DFT results

defect chalcopyrite In2HgSe4
functional: r²SCAN+rVV10
volume per atom: 28.6 Å³ per atom
experiment: volume = 28.00 Å³/atom (diffraction)

GaCsS2 in Fddd
functional: GGA-PBE
volume per atom: 33.2 Å³ per atom
experiment: GaCsS2 (C2/c): volume = 30.83 Å³/atom (diffraction)

Ag2Te in P63/m
functional: GGA-PBE
volume per atom: 52.9 Å³ per atom
experiment: Ag2Te (P21/c): volume = 22.58 Å³/atom (295 K, diffraction)

PtIr3YLa in R-3m
functional: r²SCAN
volume per atom: 18.6 Å³ per atom

VCoPb2O5 in Pnma
functional: r²SCAN+U
volume per atom: 13.3 Å³ per atom

LaLiO2 in P4/mmm
functional: r²SCAN+rVV10
volume per atom: 12.8 Å³ per atom

Ca3Al2Ge3 in Cmcm
functional: LDA
volume per atom: 21.2 Å³ per atom

GaKO2 in Cmce
functional: r²SCAN
volume per atom: 16.2 Å³ per atom
experiment: GaKO2 (Pbca): volume = 15.07 Å³/atom (diffraction)

Mn2F5 in C2/c
functional: PBE+U
volume per atom: 18.7 Å³ per atom

SnNaF3 in R-3
functional: r²SCAN
volume per atom: 19.2 Å³ per atom

NiBa2O3 in Cmcm
functional: r²SCAN+U
volume per atom: 17.7 Å³ per atom

KLiZrF6 in P4/nmm
functional: r²SCAN
volume per atom: 15.0 Å³ per atom

TlOH in P21
functional: rev-vdW-DF2
volume per atom: 17.0 Å³ per atom

FeCsO2 in I-42d
functional: PBE0
volume per atom: 18.5 Å³ per atom

CuBaF2 in Fm-3m
functional: GGA-PBE
volume per atom: 17.7 Å³ per atom

PtRhYSi2 in P4/nmm
functional: r²SCAN
volume per atom: 16.8 Å³ per atom

MgCaO2 in R-3m
functional: r²SCAN
volume per atom: 11.5 Å³ per atom

MnCdOF2 in I212121
functional: r²SCAN
volume per atom: 13.2 Å³ per atom

K2AuBi in Cmcm
functional: GGA-PBE
volume per atom: 36.9 Å³ per atom

matlockite-type BaClF in P4/nmm
functional: GGA-PBE
volume per atom: 24.0 Å³ per atom
experiment: volume = 23.25 Å³/atom (diffraction)

Ir6Hf2B in P4/mmm
functional: r²SCAN
volume per atom: 14.5 Å³ per atom

Mn2Li3Sb3O12 in P1
functional: r²SCAN+U
volume per atom: 11.1 Å³ per atom

Mn4NaO8 in P42/m
functional: r²SCAN+U
volume per atom: 10.8 Å³ per atom

GdReO4I2 in I-4m2
functional: r²SCAN
volume per atom: 25.1 Å³ per atom